{"formula": "RuGa2", "sg": "Fddd, No. 70", "case": "under 4.5 GPa pressure", "xc": "rev-vdW-DF2", "remark": "doubtful: the gap is so narrow that the bands may be crossed or inverted", "calculated Eg^dir [eV]": 0.852}
{"formula": "Ga2O3", "sg": "Pbcn", "case": "+1% biaxial strain in the (010) plane", "experiment": "unstrained Ga2O3 (β, C2/m): smallest direct gap 4.9 eV (ARPES)", "xc": "DSH", "calculated Eg^dir [eV]": 5.531}
{"formula": "ordered Cd0.25Zn0.75O", "sg": "P-4m2, No. 115", "case": "+1% strain along [001], no Poisson relaxation", "experiment": "Cd0.25Zn0.75O (alloy, P63mc): band gap 2.46 eV (film, near-band-edge luminescence)", "xc": "r2SCANh", "calculated Eg^dir [eV]": 1.475}
{"formula": "Mg2Cd2SSe3", "sg": "P3m1, No. 156", "case": "under biaxial strain of -1% in the (11-20) plane", "xc": "HSE06", "calculated Eg^dir [eV]": 2.290}